Calculated properties

LaMnFeSi$_{2}$ [I$\bar{4}$m2, No. 119] by r2SCAN meta-GGA => magnetic moment per atom 1.23 μB per atom
VS (vanadium(II) sulfide) [Cm, No. 8], cell parameters taken from NbS by r2SCAN meta-GGA => magnetic moment per atom 0.98 μB per atom
Co$_{5}$As [Cmmm, No. 65] by HSE06 hybrid DFT (remark: doubtful: the cell isn't fully relaxed) => magnetic moment per atom 1.61 μB per atom
AuNiO$_{2}$ [P6$_{3}$/mmc, No. 194], cell parameters taken from AuRhO$_{2}$ by PBEsol+SOC => magnetic moment per atom 0.24 μB per atom
Zr$_{3}$MnO [Pm$\bar{3}$m, No. 221], uniaxially strained by -3% along [110] by r2SCAN+rVV10 => magnetic moment per atom 0.55 μB per atom
FeCo$_{2}$NiN [P4/mmm, No. 123] by TM => magnetic moment per atom 1.25 μB per atom
VAuGa [P$\bar{6}$2m, No. 189] by BEEF-vdW (remark: not the ground state) => magnetic moment per atom 0.81 μB per atom
rhombohedral bismuth iron oxide [R3c, No. 161] by HSE06 hybrid DFT => magnetic moment per atom 0.00 μB per atom; vs measured: BiFeO3 (perovskite): saturation moment per atom 0.01 μB (in a saturating field, 5 K, weak ferromagnetism of canted antiferromagnet, epitaxial film, SQUID magnetometry)
MnCoIrSn [Pmmm, No. 47] by PBEsol+SOC => magnetic moment per atom 1.14 μB per atom
CoPdNi$_{2}$ [R3m, No. 160] by DFT-LDA => magnetic moment per atom 0.83 μB per atom
Co$_{3}$Si [Pm$\bar{3}$m, No. 221], biaxial ε$_{∥}$ = +0.75%, (111) plane by HISS => magnetic moment per atom 1.23 μB per atom
RuNi$_{5}$Sn$_{2}$ [I4/mmm, No. 139] by PBEsol+SOC => magnetic moment per atom 0.17 μB per atom
FePtNi$_{4}$ [P2/m, No. 10] by r2SCAN meta-GGA => magnetic moment per atom 1.10 μB per atom
FeIr7 [Fm-3m], at 5 GPa by DFT-LDA (remark: not the ground state) => magnetic moment per atom 0.00 μB per atom
CoCrF$_{6}$ [R$\bar{3}$, No. 148], cell parameters taken from CoWF$_{6}$ by MVS => magnetic moment per atom 0.79 μB per atom
VSnS$_{2}$Se$_{2}$ [P$\bar{3}$m1, No. 164] by DFT-LDA => magnetic moment per atom 0.11 μB per atom
Cr$_{4}$Te$_{5}$Se$_{3}$ [R3, No. 146] by r2SCAN meta-GGA => magnetic moment per atom 0.91 μB per atom
stannite Ag$_{2}$CoSnS$_{4}$, biaxial ε$_{∥}$ = +1.6%, (100) plane by DFT (PBEsol) => magnetic moment per atom 0.00 μB per atom
FeO$_{2}$ (iron dioxide) [P4$_{2}$nm, No. 102], +1.6% [100] uniaxial strain, lateral dimensions fixed by mTASK => magnetic moment per atom 0.00 μB per atom
Hf$_{2}$TiSb [P4/mmm, No. 123] by WC => magnetic moment per atom 0.06 μB per atom
MnAu$_{4}$ [I4/m, No. 87], cell parameters taken from TiAu$_{4}$ by HSE06 hybrid DFT => magnetic moment per atom 0.89 μB per atom; vs measured: MnAu4 (I4/m): net moment 0.82 μB/atom (at 4 K, by SQUID magnetometry, on a polycrystal)
TaZrMn4 [F-43m] by r2SCAN meta-GGA => magnetic moment per atom 0.92 μB per atom
VMoSe$_{4}$ [P$\bar{6}$m2, No. 187] by PBEsol+SOC => magnetic moment per atom 0.14 μB per atom
Sr$_{2}$K$_{2}$NiO$_{2}$Se$_{2}$ [I4/mmm, No. 139] by DFT (PBEsol) => magnetic moment per atom 0.13 μB per atom